First-principles data

1. BaCdAg2Zn (F222, #22): r2SCAN DOS within ~0.2 eV of EF 0.481 states/eV per atom
2. TaNi5Al4 (P4/mmm): HSE06 DOS within ~0.2 eV of EF 0.388 states/eV per atom
3. CaYGe2 (Amm2, #38): BEEF-vdW volume per atom 23.9 Å³/atom
4. K4CdAs2 (R-3m, #166): PBEsol calculated Eg (direct) 0.738 eV
5. Sr2NiAu3Zn4 (Amm2, #38): MACE-MPA-0 (machine-learned potential) formation energy per atom -0.44 eV per atom
6. MgMn2Au3 (P4/mmm, #123): SevenNet-l3i5 (machine-learned potential) (remark: not the ground state; doubtful: it relaxed to a cell whose proportions differ from the given one's by over 8%) formation energy per atom -0.21 eV per atom
7. Y2AgAu3In2 (P-4m2, #115): r2SCAN formation energy per atom -0.70 eV per atom
8. Cs4AuBr3 (Cmmm): BEEF-vdW (remark: doubtful) directional harmonic mean hole mass ⟨1/mh*⟩⁻¹ 2.968 m₀
9. TiMoS3Se (P3m1), +0.75% uniaxial strain along [11-20]: r2SCAN+D3(BJ) ⟨ε⊥⟩ -0.175 %
10. Na2CdHfSe2Te2 (Fmm2, #42): HSE06 calculated Eg (direct) 1.950 eV
11. 1T-niobium ditelluride (P-3m1, #164), under uniaxial strain of +2.25% in the [11-20] direction: HSE06+D3(BJ) (remark: without LO-TO splitting) ω_max(Γ) 280 cm^-1 [measured: unstrained NbTe2 (monoclinic distorted 1T, C2/m): highest zone-centre phonon = 254.1 cm⁻¹ (Raman spectroscopy)]
12. elpasolite Cs2NaScBr6: sX-LDA calculated bandgap 4.35 eV
13. ditantalum silicide (I4/mcm, #140), under uniaxial strain of +2.4% in the [100] direction: r2SCAN volume per atom 16.2 Å³/atom
14. Cd4HgS5 (R3m, #160): PBEsol volume per atom 24.8 Å³/atom
15. Sn7C (Pmm2, #25), +1.5% strain along [001], no Poisson relaxation: MS2 DOS within ~0.2 eV of EF 0.192 states/eV per atom
16. AuBiW2O8 (P-1, #2): HSE06 (remark: without LO-TO splitting) ω_max(Γ) 937 cm^-1
17. MgTlI3 (P2_1/m, #11): r2SCAN+rVV10 Mg–neighbour distance averaged over the 6 closest atoms 2.936 Å
18. NiZnSi (P4_2/mmc, #131): PBEsol (remark: without LO-TO splitting) ω_max(Γ) 349 cm^-1
19. Lu3O4Br (P4/mmm): PBEsol lowest optical phonon frequency at Γ (imaginary shown as negative) -47.31 cm^-1, average ε∞ 4.672, n∞ (orientational average) 2.162, extraordinary minus ordinary refractive index -0.200
20. tiemannite (mercury selenide): HSEsol calculated bandgap 0.00 eV [measured: band gap = 0.0 eV (zero-gap material)]
21. Ti2GaN MAX phase: HSE06 (remark: doubtful: it includes the strain energy of another functional's geometry) formation energy per atom -1.30 eV per atom
22. strontium fluoride (P4_2/mnm, #136): HSE06+BSE lowest direct exciton binding energy 1.776 eV, refractive index at λ = 589 nm from the Bethe–Salpeter equation 1.511 [measured: SrF2 (Fm-3m): refractive index = 1.459 (at 300 nm)]
23. Ti2AlC (R-3m, #166): r2SCAN resistivity ρ at 300 K 14.5 uOhm cm [measured: Ti2AlC (P63/mmc): resistivity = 22.7 μΩ cm (ceramic)]
24. Ba3BrCl5 (Amm2, #38): PBEsol volume per atom 29.1 Å³/atom
25. D022 VNi3 (I4/mmm, #139), (001) plane strained biaxially by -1.5%: MEAM (force field) lowest optical phonon frequency at Γ (imaginary shown as negative) 49.34 cm^-1
26. ScAgSe2 (P-3m1, #164): r2SCAN elastic stiffness coefficient c33 108.5 GPa, elastic stiffness coefficient c44 12.60 GPa, isotropic Poisson ratio (VRH) 0.357, longitudinal wave speed cL in a polycrystal 4.069 km s⁻¹, speed of sound (shear waves, polycrystal) 1.917 km s⁻¹, Debye temperature derived from elastic moduli 229.9 K
27. SbN2F5 (Immm, #71): HSE06+D3(BJ) (remark: doubtful) directional harmonic mean hole mass ⟨1/mh*⟩⁻¹ 5.835 m₀
28. cubic cadmium sulfide (F-43m, #216): r2SCAN average ε∞ 5.496, n∞ (orientational average) 2.344, extraordinary minus ordinary refractive index 0.000 [measured: electronic permittivity = 5.27 (zincblende), refractive index = 2.5 (hawleyite, at 589 nm); CdS (P63mc): size of the birefringence = 0.023 (cadmium yellow pigment)]
29. Ta4Nb2MoW5 (I4mm): PBEsol longitudinal wave speed cL in a polycrystal 4.777 km s⁻¹, speed of sound (shear waves, polycrystal) 2.288 km s⁻¹, Debye temperature derived from elastic moduli 301.1 K
30. MgSiSb2 (Pna2_1, #33): r2SCAN volume per atom 30.3 Å³/atom
31. Mg2CdHgSe4 (I-4, #82): AM05 formation energy per atom -0.82 eV per atom
32. Ru5Ir (P-62m, #189): PBEsol c-axis resistivity–mean free path product 4.533 10⁻¹⁶ Ω m², isotropic Poisson ratio (VRH) 0.246, longitudinal wave speed cL in a polycrystal 6.712 km s⁻¹, speed of sound (shear waves, polycrystal) 3.897 km s⁻¹, Debye temperature derived from elastic moduli 541.6 K